Zn2Al2Se3Te2 (P-3m1) by LDA+U => hole conductivity effective mass (directional harmonic mean) 0.558 m0
Li<sub>2</sub>PbSe<sub>3</sub> (Imm2, No. 44) by SG4 => average electron effective mass 0.28 m0
La3CAs (Pm-3m) by LDA (VWN) => electronic density of states near the Fermi level (within about 0.2 eV) 0.755 states/eV per atom
CsNa<sub>2</sub>LaI<sub>6</sub> (R3, No. 146) by r²SCAN+D3(BJ) (remark: doubtful) => hole conductivity effective mass (directional harmonic mean) 1.856 m0
wurtzite InSb (P63mc), +0.75% uniaxial strain along [0001] by r2SCAN (remark: without LO-TO splitting) => highest Γ-point phonon frequency 175 cm-1 [measured: unstrained InSb (zincblende, F-43m): highest zone-centre phonon 179.6 cm⁻¹ (300 K, polarized micro-Raman)]
SrAl<sub>2</sub>C<sub>2</sub> (P-3m1, No. 164) by LAK => theoretical lowest direct band-gap energy E<sub>dir</sub> 1.804 eV
CsKTa<sub>2</sub>O<sub>6</sub> (Fm-3m, No. 225) by rMS-RPBEl => average electron effective mass 0.41 m0
alpha-Co (P6<sub>3</sub>/mmc, No. 194), -2% [1-100] uniaxial strain by EAM (force field) => energy difference ΔE with respect to the unstrained lattice 3.274 meV per atom, uniaxial tensile stress (negative in compression) -4.709 GPa
PbSnSe<sub>2</sub> (P4/mmm, No. 123), (001)-plane biaxial strain: -1.6% by r2SCAN => energy difference ΔE with respect to the unstrained lattice 6.718 meV per atom, average in-plane stress (tensile positive) -2.481 GPa
BiTe (Fm-3m, No. 225), in the InTe lattice by BEEF-vdW => electronic density of states near the Fermi level (within about 0.2 eV) 0.777 states/eV per atom, Fermi velocity averaged over the Fermi surface 12.00 10⁵ m/s
NaTlTe<sub>2</sub> (P-6m2, No. 187) by SCAN => electronic density of states near the Fermi level (within about 0.2 eV) 0.053 states/eV per atom
PtTe<sub>5</sub> (Cmmm, No. 65), pressure: 1.5 GPa by LDA => electronic density of states near the Fermi level (within about 0.2 eV) 0.333 states/eV per atom